DFT results

PBEsol run on gallium(III) antimonide-I finished: theoretical Vickers hardness (H_v, empirical model) = 4.651 GPa, longitudinal wave velocity of the polycrystalline aggregate = 4.082 km/s, polycrystalline shear wave velocity = 2.353 km/s, Debye temperature from elastic wave velocities = 254.4 K [measured: Knoop hardness = 4.5 GPa, longitudinal speed of sound = 4.26 km/s (298 K), transverse speed of sound = 2.52 km/s, Debye temperature = 266 K]
PBEsol run on indium monoantimonide-I finished: theoretical Vickers hardness (H_v, empirical model) = 3.122 GPa, longitudinal wave velocity of the polycrystalline aggregate = 3.520 km/s, polycrystalline shear wave velocity = 1.910 km/s, Debye temperature from elastic wave velocities = 194.6 K [measured: Knoop hardness = 2.2 GPa, longitudinal speed of sound = 3.59 km/s (293 K), transverse speed of sound = 1.91 km/s (293 K), Debye temperature = 203 K]
PET-OMAD-S (machine-learned potential) run on C [Fd-3m] finished: theoretical Vickers hardness (H_v, empirical model) = 71.13 GPa, longitudinal wave velocity of the polycrystalline aggregate = 17.21 km/s, polycrystalline shear wave velocity = 11.51 km/s, Debye temperature from elastic wave velocities = 2108 K [measured: Knoop hardness = 7000 kgf/mm² (diamond, natural), longitudinal speed of sound = 17.5 km/s (diamond), transverse speed of sound = 12.8 km/s (diamond), Debye temperature = 1860 K (diamond)]